First-principles data

crystal	symmetry	measured	method	longitudinal sound velocity [km/s]	transverse sound velocity [km/s]	Debye temp. [K]
thulium nickel borocarbide	I4/mmm, no. 139	TmNi2B2C (phase not stated): Debye temperature 320 K (1.5 to 400 K, calorimetric, specific heat)	r2SCAN+rVV10	6.13	3.16	475
tetragonal GaAgS$_2$	-	Debye temperature 255 K	vdW-DF3-opt2	4.41	1.99	237